Computed values

## YRhAu₂ (space group I4/mmm, tetragonal)
DFT-LDA results
mean atomic volume: 17.2 Å³/atom

## AgLiCdSiSe₄ (space group I4̄, tetragonal)
GGA-PBEsol results
mean atomic volume: 24.2 Å³/atom

## SrLaAg₂Ge₂ (space group P3̄m1, trigonal)
GGA-PBEsol results
mean atomic volume: 23.8 Å³/atom

## chalcopyrite magnesium silicon phosphide
HSE results
mean atomic volume: 20.7 Å³/atom
experimental value: volume 20.65 Å³/atom (diffraction)

## BeHfSi (space group P6₃/mmc, hexagonal)
r²SCAN results
mean atomic volume: 14.0 Å³/atom

## CsNaCd₂Sb₂ (space group P3̄m1, trigonal)
MACE-MPA-0 (machine-learned potential) results
mean atomic volume: 33.4 Å³/atom

## MoRh₈ (space group I4/mmm, tetragonal)
GGA-PBEsol results
mean atomic volume: 13.7 Å³/atom

## Ba₂Mg₂As₂O (space group I4/mmm, tetragonal)
GGA-PBEsol results
mean atomic volume: 23.2 Å³/atom

## W₃Ta₃Al₂ (space group Pmm2, orthorhombic)
GGA-PBEsol results
mean atomic volume: 16.1 Å³/atom

## B₂NP (space group P4̄m2, tetragonal)
PET-OMat-S (machine-learned potential) results
mean atomic volume: 8.6 Å³/atom

## TaNbRh6 (space group P4/mmm)
GGA-PBEsol results
mean atomic volume: 14.2 Å³/atom

## Ba₃SrIr₂O₈ (space group Amm2, orthorhombic)
r²SCAN results
mean atomic volume: 15.1 Å³/atom

## Ag₆Al (space group R3̄, rhombohedral)
GGA-PBEsol results
mean atomic volume: 16.4 Å³/atom

## Pd₅AuSb (space group P4/mmm, tetragonal)
GGA-PBEsol results
mean atomic volume: 16.6 Å³/atom

## SnPb (space group I-4m2)
r²SCAN results
mean atomic volume: 30.1 Å³/atom

## lead sulfide (space group P2₁/m, monoclinic)
GGA-PBEsol results
mean atomic volume: 28.6 Å³/atom
experimental value: PbS (Fm-3m): volume 25.86 Å³/atom (120 K, diffraction)